CdSnBi2 (space group I-42d) was studied in DFT-LDA, where its heat of formation equals 0.10 eV/atom.
BaIr2Ni (space group R3m) was studied in DFT (PBEsol), where its bulk modulus equals 109 GPa.
SrMgAu2In2 (space group P-3m1) was studied in hybrid DFT (HSE06), where its cell volume per atom equals 24.5 A^3/atom.
KCl2F (space group P4/mmm) was studied in DFT-LDA, where its cell volume per atom equals 22.1 A^3/atom.
Within hybrid DFT (HSE06), Na2BiInS4 (space group P2/m) is found to have an electron band mass of 0.26 m0.
La3Y3Zn3Al2Ga (space group Imm2) was studied in HISS+SOC, where its near-Fermi-level density of states (DOS, window half-width ≈ 0.4 eV) equals 0.528 states/eV per atom and its mixing energy relative to LaYZnAl and LaYZnGa in the F-43m structure equals -1.299 meV/atom.
Within DFT (r2SCAN), TaTiNb4Si4 (space group P4/m) ((001) biaxial strain, ε = +1%) (remark: without LO-TO splitting) is found to have a maximum zone-center phonon frequency (no LO-TO splitting) of 472 cm^-1.
Within PET-OMat-S (machine-learned potential), RuWCN (space group I4_1md) is found to have a heat of formation of 0.31 eV/atom.
Zr3TiFe2Al6 (space group R3m) was studied in DFT (PBEsol), where its magnetic moment per atom equals 0.24 μ_B/atom.
Within HISS+SOC, Ca2BiBr (space group R-3m) is found to have a theoretical smallest direct gap of 0.702 eV.
Within r2SCAN+rVV10, Au9InSb2 (space group P-3m1) is found to have a cell volume per atom of 18.8 A^3/atom.
Within optB86b-vdW, V3TiC4 (space group Cmmm) is found to have a heat of formation of -0.64 eV/atom.
Within SOGGA, SrCd2F6 (space group P-31m) is found to have a heat of formation of -2.67 eV/atom.
Sr2Pb (space group Fm-3m) was studied in DFT-LDA, where its heat of formation equals -0.58 eV/atom.
Within AM05, NbRu3Co2 (space group P-6m2) is found to have a heat of formation of 0.19 eV/atom.
Within TPSS, BeGePAs (space group I212121) (remark: doubtful: it includes the strain energy of another functional's geometry) is found to have a heat of formation of -0.24 eV/atom.
Within r2SCAN+rVV10, MgZn3Te3Se (space group Amm2) is found to have a theoretical energy band gap of 1.16 eV.
CdPbF6 (space group R-3) was studied in hybrid DFT (HSE06) (remark: doubtful: it relaxed to a cell whose proportions differ from the given one's by over 8%; without LO-TO splitting), where its maximum zone-center phonon frequency (no LO-TO splitting) equals 572 cm^-1.
In the lab, Se (trigonal, P3121) at ambient pressure shows a highest zone-centre phonon of 237 cm⁻¹ (A1 mode, Raman scattering). Within HSE06+D3(BJ), Se (space group C2/m) (P = 1 GPa) (remark: doubtful: it relaxed to a cell whose proportions differ from the given one's by over 8%; without LO-TO splitting) is found to have a maximum zone-center phonon frequency (no LO-TO splitting) of 206 cm^-1.
Within DFT (PBEsol), Ca2Pd3Au (space group R-3m) is found to have a near-Fermi-level density of states (DOS, window half-width ≈ 0.2 eV) of 0.464 states/eV per atom, a Hill shear modulus of 44.43 GPa, a Young's modulus (Voigt–Reuss–Hill average) of 117.2 GPa, an elastic constant C11 of 169.0 GPa, an elastic constant C12 of 72.25 GPa and an elastic constant C13 of 74.37 GPa.
Within hybrid DFT (HSE06), Co2Ni3Ru3 (space group Immm) (remark: doubtful) is found to have a mixing energy relative to CoNi3 and CoRu3 in the P4/mmm structure of -149.5 meV/atom.
Within r2SCAN+D3(BJ), Ta3MoO6 (space group R3) (cell parameters taken from V3MoO6) is found to have a near-Fermi-level density of states (DOS, window half-width ≈ 0.2 eV) of 0.509 states/eV per atom.
In experiments on CdAl2Se4 (I-4), the volume is 25.20 Å³/atom (diffraction). Within PET-OMAD-S (machine-learned potential), CdAl2Se4 (space group P-42m) is found to have a cell volume per atom of 25.2 A^3/atom.
Pb2Sn2S3Se (space group Cm) was studied in DFT (r2SCAN), where its cell volume per atom equals 26.8 A^3/atom.